Calculated properties

Crystal & Space group & Case & experimental value & Method & Remark & Result \\
\hline
As1 Ga4 Sb3 & Cm, No. 8 & - & - & PBEsol & - & cell volume per atom 27.1 Å^3/atom \\
Ge2 Si2 Ta1 Ti1 & F222, No. 22 & - & - & MACE-MPA-0 (machine-learned potential) & - & lowest zone-centre optic mode frequency (negative when imaginary) 119.8 cm^-1 \\
BaCaTi2O6 & Pm & - & - & PBEsol & - & lattice parameter a 3.879 Å; unit-cell edge length b 5.553 Å; length of lattice vector c 5.607 Å; crystallographic density D$_x$ 5.075 g/cc; average nearest-neighbor distance 2.017 Å; cell angle beta (conventional cell) 90.06 ° \\
Ag1 Bi2 In1 & P$\bar{6}$m2, No. 187 & - & - & r2SCAN & - & computed VBM–CBM gap 0.00 eV \\
O3 Pd1 Sr2 & Immm, No. 71 & -1% uniaxial strain along [001] & - & WC & without LO-TO splitting & maximum zone-center phonon frequency (no LO-TO splitting) 653 cm^-1 \\
Hg3Zn3S5Se & P3m1 & - & - & MACE-MPA-0+D3(BJ) (machine-learned potential) & - & cell volume per atom 23.1 Å^3/atom \\
2H-tungsten diselenide & - & - & WSe2 (2H, P63/mmc): C33 52.1 GPa (few layers, 300 K, Raman spectroscopy with linear chain analysis), C44 18.6 GPa (few layers, 300 K, Raman spectroscopy with linear chain analysis) & rev-vdW-DF2 & - & single-crystal elastic constant C33 45.44 GPa; single-crystal elastic constant C44 15.91 GPa; ν$_{VRH}$ 0.197 \\
Pb2FeV2O8 & P21/m & - & - & PBE+U & - & lattice parameter a 7.568 Å; unit-cell edge length b 6.481 Å; length of lattice vector c 9.077 Å; cell angle beta (conventional cell) 112.6 ° \\